## ordered Sr0.5Ca1.5PbSnO6 (space group P1)
optB86b-vdW results
remark: doubtful: it includes the strain energy of another functional's geometry
enthalpy of mixing ΔH_mix from the P21/c end members Sr2PbSnO6 and Ca2PbSnO6: 5.913 meV/atom

## ilmenite-type calcium stannate, uniaxial strain ∥ [11-20]: -3%
DFT-PBEsol results
volume per atom: 13.2 Å³ per atom
experimental value: unstrained CaSnO3 (R-3): volume = 13.29 Å³/atom (diffraction)

## TaZrVN3 (space group P3)
DFT-HSE06 results
theoretical VBM–CBM gap: 0.00 eV

## ordered Hg0.6Zn0.4Te (space group I-4m2), uniaxial strain ∥ [001]: -2.4%
r2SCAN+D3(BJ) results
energy difference ΔE with respect to the unstrained lattice: 1.614 meV/atom
tension-positive uniaxial stress: -0.649 GPa

## KAgF2 (space group R-3m)
DFT-r2SCAN results
E_f: -2.00 eV/atom

## ScHfP2 (space group R-3m)
TM results
theoretical VBM–CBM gap: 0.00 eV

## SrP4 (space group P21/c)
DFT-HSE06 results
volume per atom: 25.3 Å³ per atom

## NiLi (space group Pm-3m)
DFT-PBEsol results
electronic DOS in a window of about ±0.2 eV centered on the Fermi energy: 0.838 states/eV per atom
mean magnitude of the group velocity on the Fermi surface: 3.799 10⁵ m/s

## KLiRbIrH6 (space group F-43m)
B1WC results
volume per atom: 13.8 Å³ per atom

## ordered Sn0.25Ge0.75Pb2 (space group P3m1)
DFT-r2SCAN results
E_f: 0.21 eV/atom

## RuCo2Ni2 (space group R-3m), +1.6% biaxial strain in the (0001) plane
DFT (LDA) results
electronic DOS in a window of about ±0.2 eV centered on the Fermi energy: 1.364 states/eV per atom
spin polarization near EF: -36.63 %
max. atomic spin moment ms: 1.613 Bohr magnetons

## Hf6PtAl2 (space group P-62m)
vdW-DF3-opt2 results
volume per atom: 19.8 Å³ per atom

## double perovskite Ba2ScTaO6 (space group Fm-3m)
DFT-HSE06 results
E_f: -3.32 eV/atom

## Pt3Zn2Al (space group Cmmm)
PET-OMat-S (machine-learned potential) results
E_f: -0.70 eV/atom

## BaMg2SeS2 (space group Immm), -3% uniaxial strain along [001]
HISS results
theoretical VBM–CBM gap: 3.05 eV

## Hf8Pd (space group I4/mmm), pressure: 3 GPa
DFT-r2SCAN results
electronic DOS in a window of about ±0.2 eV centered on the Fermi energy: 1.306 states/eV per atom